compound; symmetry; system; method; result; experimental value
PtPd3Ti4; No. 42; -; AM05; density of states N(E) averaged over approximately E_F ± 0.2 eV 1.162 states/eV per atom; -
ZrAuSn; P-6m2; -; PET-OMAD-S (machine-learned potential); E_f -0.51 eV/atom; -
CdI2-type FeBr2; -; magnetic configuration: parallel; rVV10; average volume per atom 25.0 Å3/atom; FeBr2 (P-3m1): volume 25.63 Å³/atom (293 K, diffraction)
Hf3Zr2N4; C2/m; -; MACE-MPA-0 (machine-learned potential); K_0 209 GPa; -
CuMoF6; P-3; -; N12; maximum site-projected spin moment 2.303 μ_B; -
Co2PtW2Si4; No. 156; -; HSE03+SOC; average volume per atom 14.4 Å3/atom; -
In3Ti5; No. 65; -; PET-OMat-S (machine-learned potential); K_0 93 GPa; -
NiTiSi3; No. 65; -; PET-OMat-S (machine-learned potential); E_f -0.42 eV/atom; -